When MnP-type NiGe is calculated with PET-OMat-S (machine-learned potential), the average volume per atom is 14 Å³ per atom. Experimentally, it has a volume of 13.40 Å³/atom (diffraction).
When Sb$_4$Se$_3$S$_3$ (space group Pmn2$_1$) is calculated with SevenNet-0+D3(BJ) (machine-learned potential), the average volume per atom is 25 Å³ per atom.
When a neutral native silicon interstitial in Si (space group Ia-3) (32-atom cell, from the pure elements) is calculated with MACE-MPA-0 (machine-learned potential), the defect formation energy is 2.0 eV.
We ran PET-OMAD-S (machine-learned potential) on Ga2AlSb2As (space group Cm) and found that its bulk elastic modulus is 54 GPa.
When a (100) slab of Co$_2$GeSi (space group P2$_1$) (4.5 Å film) is calculated with DFT-PBE (remark: doubtful: it includes the strain energy of another functional's geometry), the surface formation energy is 1.4 J/m².
When an atomically thin sheet of BiSbI$_6$ (space group R3) (1 layer) is calculated with PBE+D3(BJ), the electron affinity χ is 3.9 eV.
We ran DFT-PBEsol on a neutral vacancy on the tin sublattice (site 2 of 2) in SnC (space group P6$_3$mc) (under +0.8% of biaxial strain in the (0001) plane, 32-atom cell) and found that its calculated gap between the highest occupied and lowest unoccupied levels is 0.000 eV.
We ran DFT-PBEsol on an atomically thin sheet of SnGe$_3$Se$_4$ (remark: doubtful) and found that its ionization potential is 4.5 eV.
We ran HSE06@PBE on Li2NbAsO6 (space group R3) and found that its calculated maximum bandgap in the neighbourhood of the Fermi energy is 4.633 eV and its calculated gap between the highest occupied and lowest unoccupied levels is 4.633 eV.
When a (11-20) slab of BaAgAs (space group P6$_3$/mmc) (6.8 Å film) is calculated with DFT-r2SCAN, the ionization potential is 3.7 eV.
We ran PBE+D3(BJ) on a sheet of Sb2Se2Te (space group R3m) (2 layers) (remark: doubtful) and found that its ionization potential is 4.6 eV.
We ran DFT-r2SCAN on a neutral vacancy on the antimony sublattice (site 5 of 6) in InGa$_3$Al$_2$Sb$_6$ (space group P3m1) (36-atom cell, from the pure elements) (remark: doubtful) and found that its defect formation energy is 3.8 eV.
We ran revPBE+U on TaVNb2O10 (space group Pm) (remark: doubtful: it includes the strain energy of another functional's geometry) and found that its ΔH$_{mix}$ relative to TaNbO$_5$ (P2/m) and VNbO$_5$ (P2/m) is 1.064 meV/atom.
We ran DFT-PBEsol on a (111) slab of auricupride (Cu$_3$Au) (4.3 Å film) (remark: doubtful: the k-mesh, or the interpolation on it, may be too coarse) and found that its mean density of states in a window of roughly ±0.2 eV centred on E$_F$ is 0.320 states/eV per atom.
When a sheet of La2TeI2 (space group R-3m) (1 layer) is calculated with vdW-DF-cx, the work function is 3.8 eV.
We ran HSE06@PBE on HfSSe (space group P2$_1$/m) and found that its calculated direct band gap is 1.551 eV.
When a (100) slab of Pd$_2$Au$_3$ (about 8 Å thick ({211} on the underlying cubic axes)) is calculated with DFT-PBE (remark: doubtful), the mean density of states in a window of roughly ±0.2 eV centred on E$_F$ is 0.553 states/eV per atom.
We ran PET-OMat-S (machine-learned potential) on Mg$_3$AlSi$_8$ (space group R-3m) and found that its average volume per atom is 19 Å³ per atom.
When a (010) slab of lautite (CuAsS) (space group Pnma) (7.7 Å film) is calculated with DFT-PBE, the surface formation energy is 0.4 J/m².
We ran DFT-PBEsol on a neutral Cd vacancy (next to 1 S and 3 Se) in Cd2Zn2S3Se (space group P3m1) (32-atom cell, from the pure elements) (remark: doubtful) and found that its defect formation energy is 2.5 eV.
We ran WC on KLaTi$_2$O$_6$ (space group Fm-3m) and found that its formation enthalpy is -3.3 eV per atom.
We ran PET-OMat-S+D3(BJ) (machine-learned potential) on CdHgCl$_4$ (space group C2/m) and found that its softest optical mode frequency at q = 0 (negative if unstable) is 35.46 cm-1.
We ran DFT-PBE on SnGe$_2$CSi$_8$ (space group Cm) (remark: doubtful: the cell and its end members may not have kept one structure) and found that its ΔH$_{mix}$ relative to SnGe$_3$Si$_8$ (P1) and SnC$_3$Si$_8$ (P1) is 92.38 meV/atom.
We ran HSE06@PBE on a (100) slab of InAl$_2$PAs$_2$ (space group Imm2) (8.2 Å film) and found that its electron affinity χ is 3.8 eV.
We ran vdW-DF-cx on an atomically thin sheet of MnNi$_2$Cl$_6$ (space group C2/m) (2 layers) and found that its magnetic moment per atom is 1.0 μB/atom.
When a neutral vacancy on the iridium sublattice in RuIr$_2$Si$_6$ (space group P-3m1) (36-atom cell) is calculated with DFT-r2SCAN, the mean density of states in a window of roughly ±0.4 eV centred on E$_F$ is 0.321 states/eV per atom.
When a (11-20) slab of MgCdSSe (space group P3m1) (12.5 Å film) is calculated with PBE0@PBE, the ionization potential is 6.9 eV.
We ran DFT-r2SCAN on a (001) slab of InAs (space group Pa-3) (7.4 Å film) (remark: doubtful: the cells may differ in a second way, such as a distortion that only some of them made, so their differences needn't come from the stated change) and found that its ionization potential is 5.4 eV. As measured, InAs (F-43m) has an ionisation energy of 5.31 eV (photothreshold).
We ran PBE+D3(BJ) on an atomically thin sheet of Ga$_2$TeSe (space group P6$_3$mc) (2 layers) (remark: doubtful) and found that its electron affinity χ is 4.6 eV.
We ran DFT-r2SCAN on a (11-20) slab of HfWN$_2$ (space group P-6m2) (8.8 Å film) (remark: doubtful: it includes the strain energy of another functional's geometry) and found that its surface formation energy is 2.6 J/m².
We ran DFT-PBE on inverse Heusler Mn$_2$RuSi (space group F-43m) (remark: doubtful) and found that its cell length a is 5.783 angstrom. In experiments on it, a = 5.826 Å.
We ran DFT-PBE on Li3Al2GaO6 (space group C2/m) and found that its density ρ is 3.881 g cm⁻³, its average nearest-neighbor distance is 1.983 angstrom, its cell length a is 4.967 angstrom, its b lattice parameter is 8.602 angstrom, its lattice constant c is 5.094 angstrom and its interaxial angle β in the conventional cell is 109.0 deg.